Sc3In2N5 [C2/m]
functional: PBEsol
bulk elastic modulus: 198 GPa

Cd4Te3Se [P-43m, No. 215]
functional: PBE+D3(BJ)
bulk elastic modulus: 42 GPa

corundum-type In2S3
functional: WC
bulk elastic modulus: 78 GPa
experiment: In2S3 (I41/amd): bulk modulus = 63 GPa (powder, high-pressure X-ray diffraction)

CaZnCd2O4 [P-42m, No. 111]
functional: MACE-MPA-0 (machine-learned potential)
bulk elastic modulus: 89 GPa

Sc3In2Ga3BAl3N12 [P3, No. 143]
functional: PBEsol
bulk elastic modulus: 174 GPa

Ga6N5P [P3m1, No. 156]
functional: GFN1-xTB (tight binding)
bulk elastic modulus: 85 GPa

zinc-blende SnC [F-43m]
functional: PBEsol
bulk elastic modulus: 135 GPa

Y6Tl2SiC [Fm-3m]
functional: PBEsol
bulk elastic modulus: 66 GPa